With r²SCAN+rVV10, we obtain for Be2TeSe (I-42d) a volume of 19.6 Å³ per atom. With DFT-r2SCAN, we obtain for FeScSi (Pnma, No. 62) a volume of 15.4 Å³ per atom. Calculations on B₃Fe₅ (I4/mcm, No. 140) with DFT-r2SCAN yield a volume of 9.0 Å³ per atom. With DFT-r2SCAN, we obtain for O₅TiY₂ (Cmc2₁, No. 36) a volume of 14.6 Å³ per atom. With r²SCAN+U+rVV10, we obtain for Ni₃O₈V₂ (Cmce, No. 64) a volume of 10.6 Å³ per atom. As measured, Ni3O8V2 (Cmce) has a volume of 10.70 Å³/atom (299 K, diffraction). Calculations on As₂BaGa₂ (P2₁/c, No. 14) with r²SCAN+rVV10 yield a volume of 25.5 Å³ per atom. In the lab, it shows a volume of 25.62 Å³/atom (200 K, diffraction). With DFT-HSE06, we obtain for AgAl₂CuTe₄ (I4̄, No. 82) a volume of 29.2 Å³ per atom. With DFT-r2SCAN, we obtain for Nd₂O₇Ti₂ pyrochlore a volume of 12.5 Å³ per atom. In experiments on Nd2O7Ti2 (P21), the volume is 12.26 Å³/atom (293 K, diffraction). Calculations on Er₂Ge₇Rh₁₂ (P6̄, No. 174) with DFT-r2SCAN yield a volume of 15.5 Å³ per atom. Calculations on Aurivillius-phase Bi₂O₉W₂ (Pbcn, No. 60) with r²SCANh yield a volume of 13.5 Å³ per atom. When it is measured, the volume is 13.41 Å³/atom (298 K, diffraction). Calculations on O₁₂Ti₃W₂ (Pbcn, No. 60) with DFT-HSE06 yield a volume of 16.4 Å³ per atom. With r²SCAN+rVV10, we obtain for LiTiO2 (I41/amd) a volume of 8.6 Å³ per atom. Calculations on Sr7Pb3N2 (Pmna) with DFT-r2SCAN yield a volume of 29.7 Å³ per atom. Calculations on HfZrN2 (R-3m) with DFT-r2SCAN yield a volume of 11.8 Å³ per atom. With DFT-r2SCAN, we obtain for CaK₂O₆P₂ (C2/m, No. 12) a volume of 14.8 Å³ per atom. Calculations on S₄Sn₃Sr (Pm, No. 6) with r²SCAN+rVV10 yield a volume of 24.9 Å³ per atom. With optB88-vdW, we obtain for tetradymite-type Sb₂SeTe₂ a volume of 31.7 Å³ per atom. In experiments on it, the volume is 30.32 Å³/atom (302 K, diffraction). Calculations on B3 CaSe with DFT-r2SCAN yield a volume of 35.3 Å³ per atom. With optB86b-vdW, we obtain for Bi₃Se₄ (R3̄m, No. 166) a volume of 29.0 Å³ per atom. Experiment gives it a volume of 29.67 Å³/atom (diffraction). Calculations on Ba₃O₉Te₂ (P6₃/mmc, No. 194) with DFT-r2SCAN yield a volume of 15.3 Å³ per atom. Measurements on it find a volume of 15.19 Å³/atom (diffraction). Calculations on CaFeO₆Te (P312, No. 149) with r²SCAN+U yield a volume of 12.7 Å³ per atom. Calculations on Er₂GeSi₂ (Immm, No. 71) with DFT-r2SCAN yield a volume of 20.0 Å³ per atom. With DFT-r2SCAN, we obtain for C₂GaHf₄ (Cmcm, No. 63) a volume of 15.7 Å³ per atom. With DFT-r2SCAN, we obtain for AlCsO₈Se₂ (P3̄, No. 147) a volume of 16.0 Å³ per atom.